DFT results

| Formula | Space group | Case | measured | Functional | Mean atomic volume [Å³/atom] |
|---|---|---|---|---|---|
| β-indium monoselenide | - | - | - | r2SCAN+D3(BJ)-ATM | 29.9 |
| Co2CuAg | P3m1 | - | - | EAM (force field) | 13.0 |
| La2AuZn | P4/mmm | - | - | BLYP | 28.0 |
| InAl2P3 | Cmc21 | -1.5% biaxial strain parallel to (001) | - | GFN1-xTB (tight binding) | 22.5 |
| In2BrI | Cm | +1% biaxial strain parallel to (001) | - | PET-OMAD-S (machine-learned potential) | 32.9 |
| HgGa2S4 (mercury thiogallate) | C2 | - | HgGa2S4 (I-4): volume 22.21 Å³/atom (diffraction) | PBEsol | 22.2 |
| Nb4AsP3 | Cm | +2% biaxial strain in the (001) plane | - | LDA | 16.0 |
| WCoAl | P3112 | - | - | EAM (force field) | 15.1 |
| Mo2N | P63/mmc | - | Mo2N (I41/amd): volume 11.76 Å³/atom (diffraction) | PET-MAD-S 1.6 (machine-learned potential) | 11.9 |
| Li2SrSiO4 | P3121 | at 10 GPa | - | PBEsol | 10.3 |
| wurtzite gallium arsenide | P63mc | +1.5% uniaxial deformation along [0001] | unstrained GaAs (F-43m): volume 22.59 Å³/atom (diffraction) | MACE-MPA-0+D3(BJ) (machine-learned potential) | 23.1 |
| TaRuCo2 | P4/mmm | - | - | SCAN | 12.5 |
| CdZnSe2 | R3m | - | - | r2SCAN | 25.6 |
| Cu2GaInO4 | P-3m1 | - | - | SevenNet-0 (machine-learned potential) | 12.8 |
| WTiS2Se2 | P-6m2 | - | - | PBE+D3(BJ) | 19.0 |
| Ti2WMoC4 | C2/m | +1% biaxial strain parallel to (001) | - | r2SCAN | 10.4 |